Simulation summary

[HSE06 hybrid DFT] Ta2MnSe4 [C2/m], spins 120° spiral: net magnetic moment μ = 0.00 μB/atom
[r2SCAN+D3(BJ)] BaCF [C2/m] (remark: doubtful: it includes the strain energy of another functional's geometry): formation energy per atom = -2.15 eV per atom
[GGA-PBEsol] Ti5Si [P-62m], at 5 GPa: cell volume per atom = 15.2 Å³/atom
[SevenNet-0 (machine-learned potential)] W2Ru3IrCo2 [Pmm2]: G_H = 55.09 GPa, Hill-averaged Young's modulus = 154.8 GPa, Poisson's ratio from the Hill-averaged bulk and shear moduli = 0.405, longitudinal acoustic velocity (polycrystalline average) = 4.838 km s⁻¹, polycrystalline shear wave velocity = 1.932 km s⁻¹, Debye temperature from elastic constants = 271.7 K
[GGA-PBEsol] PdNiSn2 [P4mm], +4.5% biaxial strain in the (001) plane, other dimensions held: calculated E_g = 0.00 eV
[r2SCAN+D3(BJ)] ZrPtSe3Te [Cm]: cell volume per atom = 25.3 Å³/atom
[rVV10] C13H9BrN2O2S [P21/c]: calculated E_g = 1.66 eV
[r2SCAN meta-GGA] Y3Sc2Ga2N7 [I4/mmm]: formation energy per atom = -1.41 eV per atom
[rVV10] C3H5AuIN [P21/m]: calculated E_g = 2.92 eV
[rev-vdW-DF2] CH4N2Te [P4/nmm]: elastic tensor component C33 = 48.79 GPa, elastic tensor component C44 = 7.05 GPa, Poisson's ratio from the Hill-averaged bulk and shear moduli = 0.306
[GGA-PBEsol] epsilon-FeSi, at 8 GPa (remark: without LO-TO splitting): highest-frequency Γ mode without LO–TO splitting = 504 cm⁻¹ [expt.: FeSi (cubic B20, P213) at ambient pressure: highest zone-centre phonon 454 cm⁻¹ (single crystal, 4 K, far-infrared reflectivity)]
[GGA-PBEsol] In2Al2PAs3 [Cmmm], at 4 GPa: cell volume per atom = 19.1 Å³/atom